Computed values

MS2 gives alpha-MnTe (P63/mmc) (remark: not the ground state) a magnetic moment per atom of 2.18 μB per atom.
PBE+U predicts that Pb2MnO3F (P4/nmm) has a magnetic moment per atom of 0.57 μB per atom.
DFT-LDA gives GaVO₂Se₂ (No. 187) (on the lattice of InVO2Se2) a magnetic moment per atom of 0.00 μB per atom.
DFT (PBEsol) gives CuAgCr2Ti2S8 (Imm2) (+3% uniaxial strain along [100], other dimensions held) a magnetic moment per atom of 0.43 μB per atom.
DFT (PBE) gives Fe₂Co₃Ag₃ (No. 99) (+1.5% uniaxial strain along [001]) a magnetic moment per atom of 1.28 μB per atom.
WC predicts that PdFe₂Co (No. 156) has a magnetic moment per atom of 1.81 μB per atom.
DFT (PBE) predicts that VNbO₄ (No. 51) (-1.5% uniaxial strain along [010]) has a magnetic moment per atom of 0.27 μB per atom.
DFT (PBE) gives K₂OsCl₄Br₂ (No. 44) (at 1 GPa) a magnetic moment per atom of 0.22 μB per atom.
DFT (PBEsol) gives RuFe (Cmmm) (at 8 GPa) a magnetic moment per atom of 1.60 μB per atom.
DFT-LDA predicts that MgMn₂SbBi (No. 156) has a magnetic moment per atom of 0.10 μB per atom.
DFT-LDA gives cobalt aluminide (No. 166) a magnetic moment per atom of 0.34 μB per atom.
DFT (PBEsol) predicts that calcite-type titanium borate has a magnetic moment per atom of 0.20 μB per atom.
In experiments on unstrained SrRuO3 (orthorhombic distorted perovskite (GdFeO3 type), Pnma), the saturation moment per atom is 0.28 μB (high-field magnetization). DFT (PBE) gives SrRuO3 (Pnma) (+3% shear strain between [010] and [001]) a magnetic moment per atom of 0.39 μB per atom.
LAK gives SbVBi2I2 (P-6m2) (on the lattice of SbTaBi2I2) a magnetic moment per atom of 0.47 μB per atom.
DFT (PBE) predicts that Cr2HfZrN4 (Cmmm) (-4.5% biaxial strain in the (001) plane) has a magnetic moment per atom of 0.68 μB per atom.
DFT (PBE) predicts that tetragonal La₂CoO₄ (No. 139) (spins ferromagnetic) has a magnetic moment per atom of 0.23 μB per atom.
SCAN gives Fe8PtNi3 (P-3m1) (+1.5% uniaxial strain along [0001]) a magnetic moment per atom of 2.08 μB per atom.
DFT (PBE) gives Ba2RuPbO6 (P4/mmm) (+3.6% uniaxial strain along [100], other dimensions held) a magnetic moment per atom of 0.28 μB per atom.
Measurements on LaFeO3 (orthorhombic perovskite, Pnma) at ambient pressure find a saturation moment per atom of 0.0088 μB (single crystal, in a saturating field, weak ferromagnetic moment of canted antiferromagnet). DFT (PBE) gives lanthanum ferrite (No. 167) (at 4 GPa) a magnetic moment per atom of 0.55 μB per atom.
DFT (PBEsol) gives SrAgMnAs₂ (No. 119) a magnetic moment per atom of 0.79 μB per atom.
DFT (PBEsol) gives Mn2Co2N (Cmmm) (+1.5% uniaxial strain along [100], other dimensions held) a magnetic moment per atom of 1.42 μB per atom.
DFT-LDA predicts that MoV3Se8 (C2/m) (-2.4% biaxial strain in the (001) plane, other dimensions held) has a magnetic moment per atom of 0.18 μB per atom.
DFT (PBE) predicts that MnFe2Co (R-3m) (remark: doubtful) has a magnetic moment per atom of 0.97 μB per atom.
DFT (PBE) gives La₂TiFeO₆ (No. 38) a magnetic moment per atom of 0.40 μB per atom.
DFT-LDA gives Sr2ZrRuO6 (I4/m) (+4.5% biaxial strain in the (001) plane) a magnetic moment per atom of 0.19 μB per atom.
DFT (PBE) gives MnNi2Cu (Cmmm) (remark: not the ground state; doubtful) a magnetic moment per atom of 0.95 μB per atom.
PBE+U predicts that Na₂GdSi₄ (No. 46) has a magnetic moment per atom of 1.07 μB per atom.
DFT (PBEsol) predicts that Mn2NiO3 (P-3m1) (-2.4% uniaxial strain along [0001], other dimensions held) (remark: doubtful: the cells may differ in a second way, such as a distortion that only some of them made, so their differences needn't come from the stated change) has a magnetic moment per atom of 1.56 μB per atom.
As measured, unstrained Fe0.25Co0.25Ni0.25Pt0.25 (alloy, Fm-3m) has a saturation moment per atom of 1.456 μB (50 K, isothermal magnetization curve). DFT (PBE) predicts that FeCoPtNi (No. 47) (+2% biaxial strain in the (001) plane) has a magnetic moment per atom of 1.41 μB per atom.
DFT (PBE) predicts that V₄Co₆BGe₆ (No. 162) has a magnetic moment per atom of 0.17 μB per atom.
DFT (PBE) predicts that Li₂MnCr₃O₈ (No. 186) has a magnetic moment per atom of 0.79 μB per atom.
DFT-LDA gives Os₂FeSn (No. 225) a magnetic moment per atom of 0.86 μB per atom.